First-principles data

According to r²SCAN+U, NaMgCrF6 [P-31c] has an average volume per atom of 12.4 Å³/atom.
At the r²SCAN+rVV10 level, SnGe2Se2S [Cmc2_1] shows an average volume per atom of 31.9 Å³/atom.
According to DFT-r2SCAN, Au4ZnIn [P2_1/m] has an average volume per atom of 18.0 Å³/atom.
At the DFT-r2SCAN level, La3Mg3PdAu2 [P-62m] shows an average volume per atom of 25.0 Å³/atom.
At the DFT-r2SCAN level, Hf2AuC [R-3m] shows an average volume per atom of 16.4 Å³/atom.
According to DFT-r2SCAN, Nb2Fe3Al [P63/mmc] has an average volume per atom of 13.9 Å³/atom.
At the DFT-r2SCAN level, Mg4Pd4Pt5 [I4/m] shows an average volume per atom of 15.3 Å³/atom.
According to DFT-r2SCAN, Ba7Zr(BO3)6 [R-3] has an average volume per atom of 15.1 Å³/atom.
According to DFT-r2SCAN, Zr3Co [Pnma] has an average volume per atom of 20.1 Å³/atom. In experiments on Zr3Co (Cmcm), the volume is 19.83 Å³/atom (diffraction).
According to DFT-r2SCAN, Mg6IrBi2 [P-62m] has an average volume per atom of 22.9 Å³/atom.
At the r²SCAN+rVV10 level, C16H17BrO4 [P2_1] shows an average volume per atom of 10.0 Å³/atom.
At the DFT-r2SCAN level, Cs2NaCrH6 [P-3m1] shows an average volume per atom of 19.6 Å³/atom.